Simulation summary

compound	space group	system	method	remark	result	measured
3R-copper indium oxide	-	Bi atom occupying a Cu lattice site, 1/7 substitution	WC	doubtful: the moment doesn't fit the electron count, so bands are partly filled on this k-mesh	calculated widest gap near the Fermi level 0.610 eV; calculated gap between filled and empty levels 0.000 eV	-
I2O2Sr2Zn	C2/m	Sb atom occupying a Zn lattice site, 1/6 substitution	DD-r²SCANH	-	calculated widest gap near the Fermi level 2.259 eV; calculated gap between filled and empty levels 2.259 eV; net spin moment of the cell 1 μB; largest spin moment on one atom 0.481 μB	-
silicon	P21/m	neutral Si vacancy (site 1 of 9), 36-atom supercell	HISS	doubtful: the cell, or its vacuum, may be too small for this result	calculated widest gap near the Fermi level 1.602 eV; calculated gap between filled and empty levels 1.602 eV	undoped Si (diamond structure, Fd-3m): band gap = 1.12 eV
KFeO2	I-42d	Ag substituting for K, 1 in 8	r²SCAN+rVV10	-	calculated widest gap near the Fermi level 2.087 eV; calculated gap between filled and empty levels 2.087 eV	-
Cs5CuSb2	R-3m	-	HSEsol	-	calculated widest gap near the Fermi level 1.330 eV; calculated gap between filled and empty levels 1.330 eV	-
C2HgIKN2	Cmcm	neutral I antisite on the Hg site, 28-atom supercell	DFT (PBEsol)	doubtful	calculated widest gap near the Fermi level 2.553 eV	-
cobalt thiogallate	I-4	-	r2SCAN meta-GGA	-	calculated widest gap near the Fermi level 1.428 eV; calculated gap between filled and empty levels 1.428 eV	-
GeHg2Se4	I-4	Ga atom occupying a Hg lattice site (site 2 of 2), 1/10 substitution	DFT (PBEsol)	-	calculated widest gap near the Fermi level 0.358 eV; calculated gap between filled and empty levels 0.000 eV	undoped GeHg2Se4 (I-4): optical gap = 1.17 eV (at an unstated temperature, by diffuse reflectance)
FNaNiO4S	C2/c	neutral F vacancy, 32-atom supercell	HSE06 hybrid DFT	not the ground state; doubtful	calculated widest gap near the Fermi level 2.566 eV	-
AlN6Sc4Y	Pmm2	neutral Y vacancy, 48-atom supercell	optB86b-vdW	-	calculated widest gap near the Fermi level 0.483 eV; calculated gap between filled and empty levels 0.000 eV	-
sodium metathioborate	R-3c	Pb atom occupying a Na lattice site, Pb doping level: 16.7%	HSE06 hybrid DFT	-	calculated widest gap near the Fermi level 2.824 eV; net spin moment of the cell 1 μB; largest spin moment on one atom 0.153 μB	-
TiCl2	-	sheet	HISS	-	calculated widest gap near the Fermi level 1.499 eV; calculated gap between filled and empty levels 1.499 eV	-
ClLuO4Sb2	P4/mmm	N atom occupying an O lattice site, 1/16 substitution	DFT (PBEsol)	-	calculated widest gap near the Fermi level 0.768 eV; calculated gap between filled and empty levels 0.000 eV	-
AsGa4NP2	P-4m2	S atom occupying a P lattice site, 1/8 substitution	SCAN+rVV10	-	calculated widest gap near the Fermi level 0.447 eV; calculated gap between filled and empty levels 0.000 eV	-
O8Sn7Zn	Amm2	Cu atom occupying a Sn lattice site (site 2 of 5), 1/14 substitution	HSE06+D3(BJ)	-	calculated widest gap near the Fermi level 1.416 eV; calculated gap between filled and empty levels 1.416 eV; net spin moment of the cell 1 μB; largest spin moment on one atom 0.719 μB	-
CdRb2S4Zn2	C2/m	neutral Cd vacancy, 36-atom supercell	HSE06 hybrid DFT	-	calculated widest gap near the Fermi level 2.997 eV; calculated gap between filled and empty levels 0.000 eV	-